Al4PAsSb2 (Cm), (010) face, film thickness 4.1 Å; HSE06; calculated band gap Eg 2.52 eV
Tl3AsSe2S (Cm), (010) face, film thickness 9.6 Å; PBE (remark: doubtful: it includes the strain energy of another functional's geometry); E_surf 0.15 J/m^2
NbSe2Br2 (C2/m); PBE+D3(BJ); a-axis lattice constant 6.603 angstrom; lattice constant b 11.68 angstrom; lattice parameter c 7.010 angstrom; density 5.428 g/cm^3; nearest-neighbor distance averaged over all atoms 2.543 angstrom; β angle of the conventional unit cell 111.6 deg [measured: a = 6.662, b = 11.677, c = 7.083 Å (293 K, X-ray diffraction, on the paper's own axes)]
Si3Ge2C3 (Fmm2), (110) face, film thickness 11.9 Å; vdW-DF-cx (remark: doubtful: it includes the strain energy of another functional's geometry); E_surf 1.88 J/m^2
Li3Ga2AlO6 (C2/m); PBEsol; a-axis lattice constant 4.989 angstrom; lattice constant b 8.640 angstrom; lattice parameter c 5.067 angstrom; density 4.560 g/cm^3; nearest-neighbor distance averaged over all atoms 1.985 angstrom; β angle of the conventional unit cell 109.2 deg
Na2CdPb (F-43m), (110) surface, 5.3 Å film; LDA; calculated band gap Eg 0.00 eV
In5P2As2Sb (Cm), neutral In_As defect (site 1 of 2), supercell of 30 atoms; LDA; calculated HOMO-LUMO gap 0.000 eV
CsRbCd2Br6 (Fm-3m); rSCAN (remark: doubtful: it includes the strain energy of another functional's geometry); E_mix (ref. CsCdBr3 and RbCdBr3, both Pm-3m) 0.289 meV atom⁻¹
scandium monoselenide, (001)-oriented film, thickness ~8 Å, In replacing the outermost Sc atoms; PBEsol; WF 4.31 eV
Nb (Im-3m); PBEsol; electronic density of states near the Fermi level (within about 0.4 eV) 1.341 states/eV per atom
Sc2In2AlN5 (R3m), neutral V_Al defect, supercell of 40 atoms; PBEsol (remark: doubtful); total magnetic moment per cell 0.002 Bohr magnetons; highest spin moment of any atom 0.001 Bohr magnetons
Pb7S6Se (R-3m), Br_S defect (site 2 of 3), 5.56% Br doping; LDA; calculated HOMO-LUMO gap 0.000 eV
Ag (Fm-3m); PBE; mean atomic volume 17.8 A^3/atom [measured: volume 17.06 Å³/atom (diffraction)]
K2Bi3Pb (R-3m); PET-OMat-S (machine-learned potential); elastic-constant Debye temperature TD 103.2 K
L21 Ru2FeSi, (110) face, film thickness 4.2 Å; PBE; WF 4.76 eV
Hf2MoSiC4 (P3m1), Ta substituting for Hf (site 1 of 2), 1 in 8; LDA (remark: doubtful: it includes the strain energy of another functional's geometry); energy of substitution 0.42 eV